| Compound | Symmetry | System | Method | Remark | Result | experiment |
|---|---|---|---|---|---|---|
| Al3Ni | Pm-3m, cubic | - | DFT (PBE) | - | cell volume per atom 14.2 Å³/atom | - |
| rhombohedral BaTiO3 | R3m | +2% biaxial strain in the (0001) plane | DFT (PBE) | - | softest optical mode frequency at q = 0 (negative if unstable) 135.5 1/cm; average electronic part of the relative permittivity 5.301; mean long-wavelength refractive index 2.302; optical birefringence (extraordinary minus ordinary) -0.190 | unstrained BaTiO3 (P4mm): size of the birefringence = 0.064 (single crystal, at 600 nm); unstrained BaTiO3 (phase not stated): refractive index = 2.42 (at 632.8 nm, above the Curie temperature); unstrained BaTiO3 (tetragonal perovskite, P4mm): electronic permittivity = 5.3 (single crystal, ellipsometry) |
| RuCo2Cu | Imm2, orthorhombic | - | DFT-LDA | - | density of electronic states g(E) within roughly 0.2 eV on either side of the Fermi level 1.413 states/eV per atom; average Fermi velocity 1.961 10⁵ m/s; electron spin polarization in an energy window around EF -12.43 %; largest atomic spin magnetic moment 1.175 μ_B | - |
| ordered Sn0.375Ge0.0625Si0.5625 | R3m, rhombohedral | -1% uniaxial strain along [11-20] | DFT (PBE) | - | lattice parameter c 82.50 angstrom; calculated density 4.150 g/cm³; average nearest-neighbour interatomic distance 2.473 angstrom; minimum first-shell distance around Si 2.360 angstrom; longest Si bond length in the first coordination shell 2.586 angstrom; average lateral strain 0.226 % | - |
| ordered AlP0.5As0.5 | P3m1, trigonal | +3% uniaxial strain along [0001] | DFT-LDA | - | average lateral strain -0.602 % | - |
| RuIr3O8 | R-3 | - | MACE-MPA-0 (machine-learned potential) | - | bulk modulus B 264 GPa | - |
| Sb2AsPO10 | C2, monoclinic | +0.75% uniaxial strain along [001] | DFT (PBE) | - | cell volume per atom 13.6 Å³/atom | - |
| K4Sb2O5 | Amm2, orthorhombic | -3.6% uniaxial strain along [001] | DFT (PBE) | doubtful | strain energy 3.579 meV per atom | - |
| HfNbNO3 | P2_1, monoclinic | - | DFT (PBEsol) | - | softest optical mode frequency at q = 0 (negative if unstable) 126.2 1/cm; average electronic part of the relative permittivity 7.139; mean long-wavelength refractive index 2.672 | - |
| IrCo3GeSi3 | R3 | at 1.5 GPa | DFT (PBEsol) | without LO-TO splitting | highest optical phonon frequency at Γ 414 1/cm | - |
| NaLi2F3 | Immm, orthorhombic | at 3 GPa | DFT (PBEsol) | - | cell volume per atom 9.2 Å³/atom | - |
| MgZnSnSe4 | I-4, tetragonal | - | PET-MAD-S 1.6 (machine-learned potential) | without LO-TO splitting | highest optical phonon frequency at Γ 281 1/cm | - |
| lead zirconate titanate 50/50 | Pmm2, orthorhombic | +0.75% uniaxial strain along [100] | DFT (PBEsol) | - | longest Zr bond length in the first coordination shell 2.286 angstrom; average lateral strain -0.296 % | - |
| CaCdBr4 | P2/m, monoclinic | -3% uniaxial strain along [001] | HSE06@PBE | - | theoretical band-gap energy 4.15 eV | - |
| BiVSe4 | Cmcm, orthorhombic | - | DFT (PBEsol) | - | E_form -0.29 eV atom⁻¹ | - |
| Y2HfGeO7 | Cm, monoclinic | -0.8% uniaxial strain along [010] | DFT (PBEsol) | - | cell volume per atom 14.9 Å³/atom | - |
| MgTiSe3 | Cm, monoclinic | - | hybrid DFT (HSE06) | - | theoretical direct gap Eg,dir 0.504 eV | - |
| ZB gallium monoarsenide | - | +2% uniaxial strain along [111], other dimensions held | DFT (PBEsol) | without LO-TO splitting | highest optical phonon frequency at Γ 259 1/cm | unstrained GaAs (F-43m): highest zone-centre phonon = 269.1 cm⁻¹ (polycrystal, 295 K, micro-Raman) |
| Pb8C7Ge | P3m1, trigonal | - | DFT-LDA | - | density of electronic states g(E) within roughly 0.4 eV on either side of the Fermi level 0.225 states/eV per atom | - |
| ScBiAl2O6 | R3, rhombohedral | - | MACE-MPA-0 (machine-learned potential) | - | cell volume per atom 10.8 Å³/atom | - |
| Cs2ClBr | P4/mmm | +2.4% biaxial strain in the (001) plane | DFT (PBEsol) | - | strain energy 4.086 meV per atom; ⟨σ∥⟩ (tension positive) 0.863 GPa | - |
| Ni8CN | P4/mmm, tetragonal | spins ferromagnetic | DFT (PBE) | - | density of electronic states g(E) within roughly 0.2 eV on either side of the Fermi level 1.557 states/eV per atom; largest atomic spin magnetic moment 0.663 μ_B | - |
| BeZnO2 | P3m1, trigonal | -1.5% uniaxial strain along [1-100], other dimensions held | DFT (PBE) | - | softest optical mode frequency at q = 0 (negative if unstable) 175.4 1/cm; average electronic part of the relative permittivity 3.855 | - |
| Zn2GeSiN4 | P2_1, monoclinic | -3% biaxial strain in the (001) plane | MACE-MPA-0 (machine-learned potential) | - | cell volume per atom 10.8 Å³/atom | - |
| Y3Sc4N7 | Cm | - | DFT (r2SCAN) | - | E_form -2.08 eV atom⁻¹ | - |
| Pb2Pd3Ga | R-3m, rhombohedral | - | PET-MAD-S 1.6 (machine-learned potential) | - | E_form -0.32 eV atom⁻¹ | - |
| PtAu | Pm-3m, cubic | - | PET-OMAD-S (machine-learned potential) | - | cell volume per atom 16.0 Å³/atom | - |
| BaCaTi2O6 | P4/mmm, tetragonal | +3% biaxial strain in the (110) plane | MACE-MPA-0 (machine-learned potential) | - | cell volume per atom 12.9 Å³/atom | - |
| ordered GaP0.625As0.375 | Pm, monoclinic | - | PBE0@PBE | - | theoretical band-gap energy 2.30 eV | - |
| Sc2TaVO8 | I-4 | - | MACE-MPA-0 (machine-learned potential) | - | cell volume per atom 11.2 Å³/atom | - |
| CdHgCu2S4 | P3m1 | - | DFT (r2SCAN) | - | cell volume per atom 21.1 Å³/atom | - |
| In7N2P3As2 | Cm | - | MACE-MPA-0+D3(BJ) (machine-learned potential) | - | E_form -0.06 eV atom⁻¹ | - |